Calculations on Hg1 Se1 Te1 Zn1 (Cm, no. 8) with DFT-HSE06 yield an enthalpy of formation of -0.50 eV/atom.
With PBEsol+D3, we obtain for Cs2SiCl5Br (I4mm) an enthalpy of formation of -1.75 eV/atom.
With MACE-MPA-0 (machine-learned potential), we obtain for Cu1 Ni1 Zr4 (P4/mmm, no. 123) an enthalpy of formation of -0.21 eV/atom.
Calculations on Pb3SiGe4 (Amm2) with DFT-HSE06 yield an enthalpy of formation of 0.29 eV/atom.
Experiment gives Zr2Ga (I4/mcm) a formation enthalpy of -160.2 kJ/mol (powder, high-temperature direct synthesis calorimetry). With DFT-HSE06, we obtain for Zr2Ga (I4/mmm) (remark: doubtful: it includes the strain energy of another functional's geometry) an enthalpy of formation of -0.38 eV/atom.
With DFT (LDA), we obtain for BaCdTiSe4 (P4/nbm) an enthalpy of formation of -1.19 eV/atom.
With DFT-HSE06, we obtain for Mg1 Pt2 Sc1 Sr1 (I-4m2, no. 119) an enthalpy of formation of -0.99 eV/atom.
Calculations on K2 O4 Si1 Sr1 (I-42m, no. 121) with PBEsol+D3 yield an enthalpy of formation of -2.51 eV/atom.
With DFT (LDA), we obtain for Mg1 Pt2 Ta1 (P4/mmm, no. 123) an enthalpy of formation of -0.76 eV/atom.
With vdW-DF-cx, we obtain for MnAu2 (I4/mmm) an enthalpy of formation of -0.05 eV/atom.
With DFT-HSE06, we obtain for Au4 Hf1 Zn3 (P4/mmm, no. 123) (remark: doubtful: it includes the strain energy of another functional's geometry) an enthalpy of formation of -0.31 eV/atom.
Calculations on SnHfO3 (Pm-3m) with DFT-PBEsol yield an enthalpy of formation of -2.43 eV/atom.